Task: estimate the DFT-PBE result for FePtPdNi [Pmmm] (+1% [001] uniaxial strain).
Answer: D(E) averaged from about 0.2 eV below to about 0.2 eV above E_F 0.835 states/eV per atom, mean magnitude of the group velocity on the Fermi surface 3.054 10⁵ m/s, spin polarization ratio near the Fermi energy -57.91 %, largest local spin magnetic moment μ_spin 3.155 Bohr magnetons, energy relative to the unstrained structure 0.724 meV per atom and uniaxial stress (+ tensile, − compressive) 1.667 GPa

Q: What does DFT-PBEsol give for CaTaFe₄ [F4̄3m]?
A: The D(E) averaged from about 0.2 eV below to about 0.2 eV above E_F is 0.756 states/eV per atom, the spin polarization ratio near the Fermi energy is 18.14 % and the largest local spin magnetic moment μ_spin is 1.733 Bohr magnetons.

Task: estimate the DFT-PBEsol result for B2 TiRh [Pm3̄m].
Answer: D(E) averaged from about 0.2 eV below to about 0.2 eV above E_F 1.419 states/eV per atom

Q: What does PW91 give for Ga₂AlN₃ [P3m1] (P3m1 ordering, 17% unlike pairs) (remark: doubtful: it includes the strain energy of another functional's geometry)?
A: The E_form is -0.7 eV/atom.

Task: estimate the rSCAN result for NaYO2 [R-3m].
Answer: computed bandgap 5.0 eV

Task: estimate the DFT-PBE result for AgIn [P6̄m2] ((112̄0) plane strained biaxially by +2%).
Answer: cell volume per atom 22 Å³ per atom

Q: What does PBE+D3(BJ) give for CdHgBiF [P6̄m2]?
A: The cell volume per atom is 29 Å³ per atom.

Task: estimate the DFT-PBEsol result for MgCdZn₄O₆ [P2/m] ((001) plane strained biaxially by +0.8%).
Answer: energy relative to the unstrained structure 1.106 meV per atom and average in-plane stress (σ_xx + σ_yy)/2 (tensile > 0) 2.338 GPa

Task: estimate the DFT-r2SCAN result for YGaAl₂N₄ [C2/m] (+0.5% [100] uniaxial strain) (remark: doubtful).
Answer: hole effective mass (harmonic mean over directions) 0.489 mₑ

Q: What does PBE0 give for Sr₂ScTaO₆ [R3̄]?
A: The computed smallest valence-to-conduction band gap at the same k-point is 5.965 eV.

Task: estimate the PBE+D4 result for Zn₄Te₂SSe [C2] (C2 configuration).
Answer: hole effective mass (harmonic mean over directions) 0.285 mₑ

Task: estimate the DFT-PBEsol result for Ti [Im-3m].
Answer: cell volume per atom 16 Å³ per atom
In experiments on Ti (Im-3m), the volume is 17.68 Å³/atom (298 K, diffraction).

Q: What does DFT-PBEsol give for ordered Al₀.₇₅Ga₀.₂₅P [Cm] (+3.6% [010] uniaxial strain)?
A: The computed bandgap is 1.2 eV.

Q: What does rev-vdW-DF2 give for GeSc4Te7 [P-3m1]?
A: The ρ is 5.429 g/cc, the mean NN distance is 2.887 angstrom, the unit-cell parameter a is 4.128 angstrom, the cell length c is 23.74 angstrom and the mean distance between the scandium site and the 6 closest atoms is 2.942 angstrom.

Q: What does GLLB-SC give for WSSe [Cm] (-1.5% uniaxial strain along [010])?
A: The effective mass of electrons is 0.51 mₑ.

Task: estimate the EAM (force field) result for TiW₄ [C2/m] (-1.5% [010] uniaxial strain).
Answer: energy relative to the unstrained structure 3.934 meV per atom and uniaxial stress (+ tensile, − compressive) -5.140 GPa

Q: What does DFT-PBEsol give for CaScFe₄ [F4̄3m]?
A: The cell volume per atom is 14 Å³ per atom.

Task: estimate the DFT-r2SCAN result for ordered Sn₀.₄Si₀.₁Ge₀.₅ [Imm2] (+1.5% [010] uniaxial strain).
Answer: unit-cell parameter a 4.239 angstrom, b-axis lattice constant 4.314 angstrom, cell length c 30.05 angstrom, ρ 5.234 g/cc, mean NN distance 2.575 angstrom and shortest bond length from Sn to its first coordination sphere 2.603 angstrom

Task: estimate the DFT-PBEsol result for CdZnW₂O₈ [P2] ((010) plane strained biaxially by +3%).
Answer: effective mass of electrons 1.94 mₑ

Q: What does DFT-r2SCAN give for ordered Ge₀.₂₅Si₀.₇₅O₂ [Immm] (+3% shear deformation between [010] and [001])?
A: The hole effective mass (harmonic mean over directions) is 1.341 mₑ.

Q: What does GW (G0W0 from PBE) give for sphalerite (zinc sulfide)?
A: The computed smallest valence-to-conduction band gap at the same k-point is 3.361 eV.
Experimentally, it has a band gap of 3.6 eV (β, 0 K).

Q: What does DFT-PBEsol give for Na2Cu2MoO6 [C2] (remark: doubtful)?
A: The effective mass of electrons is 5.36 mₑ.

Task: estimate the DFT-PBE result for CsLiMoS₄ [F4̄3m].
Answer: hole effective mass (harmonic mean over directions) 1.263 mₑ

Q: What does MACE-MPA-0 (machine-learned potential) give for La₂PbSnO₆ [P4/mmm]?
A: The E_form is -2.0 eV/atom.